First-principles data

1. AgCuNiBi (space group F-43m): DFT-LDA heat of formation 0.29 eV atom⁻¹
2. Nb2O5 (space group Cmmm): GGA-PBE heat of formation -2.69 eV atom⁻¹; vs measured: Nb2O5 (phase not stated): formation enthalpy -462.96 kcal/mol (298 K)
3. ordered Cd0.25Hg0.75Te (space group P-4m2), +1.5% [100]/[001] shear strain: PET-OMat-S (machine-learned potential) strain energy per atom 0.530 meV per atom, shear stress σs 0.312 GPa
4. ordered GeS0.5Se0.5 (space group Pmmn): GGA-PBE heat of formation -0.21 eV atom⁻¹
5. Bi2RuFeO6 (space group R3), +2.4% biaxial strain in the (0001) plane: r²SCAN (remark: not the ground state) magnetization M 0.49 μ_B/atom
6. In2BP2As (space group Imm2): DFT-LDA (remark: doubtful: the gap is so narrow that the bands may be inverted) directional harmonic mean hole mass ⟨1/mh*⟩⁻¹ 0.124 mₑ
7. WSeTe (space group P-6m2), -1% isotropic strain within the (0001) plane: rev-vdW-DF2 mean atomic volume 22.6 Å³/atom
8. KMgLuH6 (space group P3m1): GGA-PBEsol conduction-band effective mass 0.46 mₑ
9. ordered CoGe0.25Si0.75 (space group R3): MACE-MPA-0 (machine-learned potential) mean atomic volume 11.1 Å³/atom
10. hexagonal diamond tin (space group P63/mmc): GGA-PBE bulk elastic modulus 36 GPa; vs measured: Sn (β, I41/amd): bulk modulus 58 GPa
11. rutile-type zirconia: WC mean atomic volume 12.8 Å³/atom; vs measured: ZrO2 (P21/c): volume 11.88 Å³/atom (diffraction)
12. Bi2SbS3 (space group P3m1): HSE calculated energy band gap 0.00 eV
13. La2O2Se (space group P-3m1): DFT-LDA direction-averaged optical dielectric constant 5.727, long-wavelength index of refraction (isotropic average) 2.393, linear birefringence (e-ray index minus o-ray index) 0.019
14. ordered Hf0.4Zr0.6O2 (space group R-3m): TPSS conduction-band effective mass 0.88 mₑ
15. YGaP2 (space group P3m1): GGA-PBEsol heat of formation -0.56 eV atom⁻¹
16. Y2GeSiO7 (space group Cm): GGA-PBEsol directional harmonic mean hole mass ⟨1/mh*⟩⁻¹ 2.866 mₑ